Computed values

r2SCAN predicts that Sr2MnO3 in Immm has an E_f of -2.7 eV per atom.
r2SCAN+rVV10 predicts that Ti2VTeSe4 in P1 has an E_f of -1.1 eV per atom.
r2SCAN+rVV10 gives a (023)-oriented HgSnSe surface in Cmme a surface energy σ of 0.4 J/m2.
r2SCAN+rVV10 gives PdGeSb2S6 in P-1 a crystal density of 4.15 g/cm^3, a formation energy with respect to competing phases of 31 meV per atom and a cohesion energy of 3.60 eV per atom.
r2SCAN predicts that YNbF6 in C2/m has a crystal density of 3.67 g/cm^3, a formation energy with respect to competing phases of 111 meV per atom and a cohesion energy of 5.67 eV per atom.
r2SCAN predicts that a (102)-oriented FeB-type MnB surface in Pnma has an electron work function of 4.6 eV.
r2SCAN predicts that Sr2MoOS3 in P2_1 has a maximum local moment m_max of 1.30 Bohr magnetons and a Js of 0.00 T.
r2SCAN predicts that KFeO2 in Cc has a maximum local moment m_max of 3.52 Bohr magnetons, a Js of 0.00 T and an energy of the lowest non-ferromagnetic order relative to the ferromagnetic state of -401 meV per magnetic atom. When KFeO2 (Pbca) is measured, the ordered moment is 3.91 μB (for Fe, neutron powder diffraction).
r2SCAN gives Hf3FeCo2N in F-43m a crystal density of 12.15 g/cm^3, a formation energy with respect to competing phases of 67 meV per atom, a cohesion energy of 6.16 eV per atom and a DOS(EF) of 0.51 per eV per atom.
r2SCAN gives Ta6AuC5 in P6_3/mmc a crystal density of 15.07 g/cm^3, a cohesion energy of 8.06 eV per atom and a DOS(EF) of 0.34 per eV per atom.
r2SCAN gives Ga2SiO5 in Pnma a crystal density of 4.58 g/cm^3, a formation energy with respect to competing phases of 21 meV per atom and a cohesion energy of 5.48 eV per atom.
the learned potential PET-MAD, at its own relaxed structure and not DFT's gives TiTaGe in Pnma a MLIP-relaxed volume of 16.77 A^3/atom, a formation energy from a machine learning potential at its own optimized geometries of -0.536 eV per atom and an energy relative to competing phases from a machine-learning potential at its own optimized geometries of 31 meV per atom.